Simulation summary

1. silica (SiO$_{2}$) in Cc, No. 9, silver substituting for silicon ($\mathrm{Ag_{Si}}$) (site 2 of 2), 1/12 substitution: N12 calculated maximum gap around the Fermi energy 4.526 eV, calculated electronic gap between occupied and empty levels 0.535 eV; vs experiment: undoped SiO2 (quartz, P3121): band gap 9.0 eV (approximate)
2. Li$_{2}$CaHfF$_{8}$ in I$\bar{4}$, No. 82, zinc substituting for lithium ($\mathrm{Zn_{Li}}$) (site 2 of 2), 1/4 substitution: CAM-B3LYP calculated maximum gap around the Fermi energy 6.100 eV, calculated electronic gap between occupied and empty levels 4.397 eV, total magnetic moment per cell 1 μ_B, largest local magnetic moment (spin contribution) 0.443 μ_B
3. ordered Hg$_{0.4}$Zn$_{0.6}$Te in Cm, No. 8, gallium substituting for mercury ($\mathrm{Ga_{Hg}}$) (site 1 of 2), 1/6 substitution: HSE06 hybrid DFT calculated maximum gap around the Fermi energy 0.600 eV, calculated electronic gap between occupied and empty levels 0.000 eV
4. ZrGeSeTe$_{3}$ in Cmc2$_{1}$, No. 36: vdW-DF3-opt1 calculated maximum gap around the Fermi energy 0.406 eV, calculated electronic gap between occupied and empty levels 0.406 eV
5. SrSnF$_{6}$ in P312, No. 149, antimony substituting for tin ($\mathrm{Sb_{Sn}}$), 1/6 substitution: r2SCANh calculated maximum gap around the Fermi energy 4.731 eV, calculated electronic gap between occupied and empty levels 1.546 eV, total magnetic moment per cell 1 μ_B, largest local magnetic moment (spin contribution) 0.244 μ_B
6. YCrO$_{4}$F in C2/m, No. 12: HISS calculated maximum gap around the Fermi energy 4.666 eV, calculated electronic gap between occupied and empty levels 4.666 eV
7. ordered MoS$_{1.5}$Se$_{0.5}$ in R3m, No. 160, neutral antisite sulfur on the selenium sublattice ($\mathrm{S_{Se}}$) (site 1 of 2), simulation box of 36 atoms: DFT-LDA calculated maximum gap around the Fermi energy 0.243 eV, calculated electronic gap between occupied and empty levels 0.243 eV; vs experiment: MoS1.5Se0.5 (alloy, P63/mmc): optical gap 1.79 eV (1 layer, photoluminescence)
8. InGa$_{2}$Al$_{3}$Sb$_{6}$ in Pm, No. 6, zinc substituting for gallium ($\mathrm{Zn_{Ga}}$) (site 1 of 2), 1/8 substitution: HSE06 hybrid DFT calculated maximum gap around the Fermi energy 1.261 eV, calculated electronic gap between occupied and empty levels 0.000 eV
9. Mg$_{3}$Cd$_{3}$S$_{5}$Te in Cm, No. 8, phosphorus substituting for sulfur ($\mathrm{P_{S}}$) (site 3 of 5), 1/15 substitution: HSE06 hybrid DFT (remark: doubtful) calculated maximum gap around the Fermi energy 1.760 eV, total magnetic moment per cell 0.000 μ_B, largest local magnetic moment (spin contribution) 0.137 μ_B
10. TlCu$_{2}$InCl$_{6}$ in R$\bar{3}$, No. 148: MS0 calculated maximum gap around the Fermi energy 1.497 eV, calculated electronic gap between occupied and empty levels 1.497 eV
11. GaAl3N4 in P-4m2, neutral Al vacancy (site 1 of 2), 32-atom cell: DD-PBE0 calculated maximum gap around the Fermi energy 2.292 eV, calculated electronic gap between occupied and empty levels 0.000 eV, total magnetic moment per cell 1 μ_B, largest local magnetic moment (spin contribution) 0.185 μ_B; vs experiment: Al0.75Ga0.25N (alloy, wurtzite, P63mc): band gap 5.25 eV (film, 300 K, deep-UV photoluminescence)
12. Sc$_{2}$GeSe$_{4}$ in I4$_{1}$/amd, No. 141: HSE06 hybrid DFT calculated maximum gap around the Fermi energy 1.323 eV, calculated electronic gap between occupied and empty levels 1.323 eV
13. MnVP2O8F2 in P-1: HSE06 hybrid DFT calculated maximum gap around the Fermi energy 2.517 eV, calculated electronic gap between occupied and empty levels 2.517 eV, largest local magnetic moment (spin contribution) 3.486 μ_B
14. wurtz-stannite Cu$_{2}$HgSiS$_{4}$, vanadium substituting for silicon, 1/4 substitution: GW (G0W0@r2SCAN) calculated maximum gap around the Fermi energy 0.711 eV, calculated electronic gap between occupied and empty levels 0.711 eV
15. Th$_{2}$NAsO in P3m1, No. 156: mTASK calculated maximum gap around the Fermi energy 1.960 eV, calculated electronic gap between occupied and empty levels 1.960 eV
16. ordered K$_{0.5}$Na$_{0.5}$CuTe in P$\bar{3}$m1, No. 164, antimony substituting for tellurium ($\mathrm{Sb_{Te}}$), 1/8 substitution: HSE06 hybrid DFT (remark: doubtful) calculated maximum gap around the Fermi energy 1.398 eV, total magnetic moment per cell 0.000 μ_B, largest local magnetic moment (spin contribution) 0.000 μ_B